DFT results

Formula	Space group	System	Functional	Result	experiment
C2H5O3Re	P21/c	at 1.5 GPa	LDA	computed E_gap 3.49 eV	-
Mo4VNb	P21/m	+2.4% biaxial strain in the (001) plane	PBEsol	near-Fermi-level density of states (DOS, window half-width ≈ 0.4 eV) 0.603 states/eV per atom; average of the two in-plane principal stresses (tension taken as positive) 8.841 GPa	-
silver sesquioxide	Fdd2	-	PBEsol	atomic volume 12.3 Å³/atom	volume = 12.36 Å³/atom (diffraction)
Zn3Au4Ti	I41/amd	-	PBEsol	E_f -0.26 eV/atom	-
BiScCd2O6	R3	-	HSE06	computed E_gap 2.71 eV	-
CuEuAs	I41md	-	BEEF-vdW	near-Fermi-level density of states (DOS, window half-width ≈ 0.2 eV) 1.196 states/eV per atom; degree of spin polarisation around E_F 98.86 %; largest single-site spin moment (m_max) 6.575 μB	CuEuAs (hexagonal BeZrSi-type, P63/mmc): ordered moment = 6.95 μB (for Eu, 1.5 K, powder neutron diffraction)
Sc2S2Te	Immm	-	LDA	computed E_gap 0.71 eV	-
ZnAg2FeO4	P2/m	spins parallel	HSE06	largest single-site spin moment (m_max) 2.038 μB	-
Sr2Ca3Ir2	C2/m	-	HSE06	wavenumber of the lowest-lying optical phonon at the Brillouin zone centre (negative if imaginary) 55.04 cm^-1	-
ZrCoNi6	P4/mmm	-	HISS	computed E_gap 0.00 eV	-
C16H12Se2	P21/c	-	DD-r2SCANH	computed lowest direct band-gap energy E_dir 3.261 eV	-
AgRbSiCl6	P312	-	PBEsol	50th-percentile optical transition energy 8.983 eV	-
RhZn2Ga	P21/m	-	LDA	near-Fermi-level density of states (DOS, window half-width ≈ 0.2 eV) 0.379 states/eV per atom	-
InAlPSb	P3m1	-	PBEsol+D3(BJ)	atomic volume 26.0 Å³/atom	-
NbSn2S5Se	P3m1	-1.5% uniaxial strain along [11-20]	LDA	near-Fermi-level density of states (DOS, window half-width ≈ 0.2 eV) 0.275 states/eV per atom	-
La2MgSiSe6	R-3	-	SevenNet-0 (machine-learned potential)	single-crystal elastic constant C11 69.65 GPa; single-crystal elastic constant C12 49.16 GPa; single-crystal elastic constant C13 21.92 GPa; single-crystal elastic constant C33 21.63 GPa; single-crystal elastic constant C44 4.57 GPa	-